Calculated properties

| formula | symmetry | case | method | remark | result | lab value |
|---|---|---|---|---|---|---|
| tetragonal Rh4NiZnIn2 intermetallic | P4/mmm | - | HSE06 | - | density of states within about 0.4 eV of the Fermi level 0.267 states/eV per atom; spin polarisation near the Fermi level -13.84 %; largest spin moment on one atom 1.377 μB | - |
| monoclinic Sb2OSSe | C2/m | two-dimensional structure, number of layers: 2 | r2SCAN+D3(BJ) | - | cleavage energy 0.44 J/m2 | - |
| cubic ScHfZn2 intermetallic | Fm-3m | (110) surface, d_slab = 6.9 Å | HSE06 | - | density of states within about 0.2 eV of the Fermi level 0.680 states/eV per atom | - |
| tetragonal Pt2Pd3Cu intermetallic | P4/mmm | - | r2SCAN | - | lattice constant a 2.757 Å; lattice constant c 11.41 Å; density 14.79 g/cm³; mean distance to the nearest neighbour 2.684 Å; shortest distance between two atoms 2.611 Å | - |
| KRh2P2 | I4/mmm | (101) surface, 3.7 Å film | PBEsol+DMFT | - | largest lasting moment of a d shell in the paramagnet 0.077 μB; largest instantaneous moment of a d shell 1.184 μB; mass enhancement of the quasiparticles 1.067 | - |
| Rh4Ni5 | - | (100) film, about 8 Å thick ({110} on the underlying cubic axes), with Pt for the outermost Ni | r2SCAN | - | density of states within about 0.2 eV of the Fermi level 1.095 states/eV per atom; spin polarisation near the Fermi level -42.23 %; largest spin moment on one atom 1.176 μB | - |
| Mg2Pb5S7 | C2/m | neutral S interstitial, 42-atom cell, from the pure elements | vdW-DF3-opt1 | doubtful: it includes the strain energy of another functional's geometry | defect formation energy 1.26 eV | - |
| TiMo2 | I4/mmm | Hf substituting for Ti, 1 in 9 | PBEsol | - | substitution energy 0.27 eV | - |
| tetragonal IrPdCo2Si2 (iridium palladium cobalt silicide) | P4mm | - | r2SCAN | - | elastic constant C13 185.7 GPa; elastic constant C33 327.1 GPa; elastic constant C44 65.73 GPa; largest spin moment on one atom 1.127 μB; Poisson's ratio (Hill average) 0.357; longitudinal speed of sound in a polycrystal 5.465 km/s | - |
| monoclinic BaAu12 intermetallic | C2/m | - | PBEsol | - | density of states within about 0.4 eV of the Fermi level 0.252 states/eV per atom | - |
| 1T-TiSe2 | - | Te_Ti, 1 of 9 replaced | rVV10 | - | density of states within about 0.4 eV of the Fermi level 0.382 states/eV per atom | - |
| tetragonal SnHg3S4 (tin mercury sulfide) | I-42m | - | LDA | - | mean electron mass 0.28 m_e | - |
| 1T-TiTe2 | P-3m1 | In substituting for Ti, 1 in 9 | MACE-MPA-0 (machine-learned potential) | doubtful: it includes the strain energy of another functional's geometry | substitution energy 2.28 eV | - |
| cubic V7Co intermetallic | Im-3m | Mo_V (next to 8 V), 1 of 28 replaced | r2SCAN | - | density of states within about 0.4 eV of the Fermi level 1.188 states/eV per atom | - |
| trigonal BaSi2 | P-3m1 | Sc_Ba, 25% Sc doping | PBEsol | - | density of states within about 0.4 eV of the Fermi level 0.340 states/eV per atom | - |
| monoclinic In3Al5P6As2 | Pm | Hg_In (site 2 of 3), 1 of 6 replaced | HSE06 | doubtful | net spin moment of the cell 0.000 μB; largest spin moment on one atom 0.000 μB | - |
| rhombohedral MgBiO3 (magnesium bismuth oxide) | R3 | Pb_Bi (site 1 of 2), 25% Pb doping | rev-vdW-DF2 | - | theoretical widest gap near the Fermi level 0.890 eV; theoretical gap between filled and empty levels 0.018 eV | - |
| monoclinic TiTa2W8 intermetallic | C2/m | - | MACE-MPA-0 (machine-learned potential) | - | shear modulus (Hill average) 116.6 GPa; Young's modulus (Hill average) 311.2 GPa; Poisson's ratio (Hill average) 0.335; longitudinal speed of sound in a polycrystal 5.213 km/s; transverse speed of sound in a polycrystal 2.598 km/s; elastic Debye temperature 341.3 K | - |
| tetragonal Li2HgSiSe4 | I-42m | - | EV93 | - | hole mass (harmonic mean over directions) 1.502 m_e | - |
| monoclinic LiO2 (lithium oxide) | P2_1/c | N_O (4-fold site), 1 of 32 replaced | OFR2 | doubtful: the moment doesn't fit the electron count, so bands are partly filled on this k-mesh | net spin moment of the cell 1.901 μB; largest spin moment on one atom 0.330 μB | - |
| GeS2 | Fdd2 | - | r2SCAN | - | theoretical band gap 2.81 eV | GeS2 (amorphous): optical gap 3.07 eV (298 K, Tauc gap) |
| trigonal KLi2AcBi2 intermetallic | P-3m1 | Cd_Li, 1 of 8 replaced | r2SCAN | doubtful | substitution energy 1.14 eV | - |
| beta-Ti3Au | Pm-3n | Mo_Au, 1 of 8 replaced | r2SCAN+SOC | - | substitution energy 2.01 eV | - |
| tetragonal LaRu2GeP | I4mm | (100) surface, d_slab = 4.1 Å | PBEsol | - | work function 4.12 eV | - |
| monoclinic Ta3MoN4 (tantalum molybdenum nitride) | P2/m | - | HSE06 | doubtful: it includes the strain energy of another functional's geometry | energy of formation -0.86 eV/atom | - |
| trigonal TiMo3S7Te | P3m1 | neutral Mo_S (site 6 of 7), calculated in a cell of 36 atoms | PBEsol+DMFT | - | largest lasting moment of a d shell in the paramagnet 2.336 μB; largest instantaneous moment of a d shell 2.773 μB | - |
| PbSbO2Cl | Cmcm | - | PBEsol | - | lattice constant a 5.590 Å; lattice constant b 12.08 Å; lattice constant c 5.439 Å; density 7.170 g/cm³; mean distance to the nearest neighbour 2.387 Å; mean distance from Pb to its 4 nearest neighbours 2.499 Å | a = 5.603, b = 12.245, c = 5.448 Å (diffraction, on the paper's own axes), density 7.02 g/cm³ (nadorite) |
| tetragonal TiAl3 intermetallic | I4/mmm | Bi_Ti (site 2 of 2), 25% Bi doping | PBEsol+DMFT | - | largest lasting moment of a d shell in the paramagnet 0.118 μB; largest instantaneous moment of a d shell 1.663 μB | - |
| Ge4SSe3 | - | Te_Se (site 1 of 2) in a sheet, 8.33% Te doping | HSEsol | - | ionization energy 4.60 eV | - |
| orthorhombic Ti2Pt3 intermetallic | Cmcm | (001) surface, d_slab = 9.2 Å | HSE12 | - | theoretical band gap 0.00 eV | - |
| TiVS3 | P21/m | Se substituting for S (4-fold site), 1 in 18 | r2SCAN | - | density of states within about 0.4 eV of the Fermi level 0.638 states/eV per atom | - |
| Mo4S7Te | P3m1 | In substituting for Mo (site 4 of 4), 1 in 12 | vdW-DF2 | doubtful | net spin moment of the cell 0.001 μB; largest spin moment on one atom 0.000 μB | - |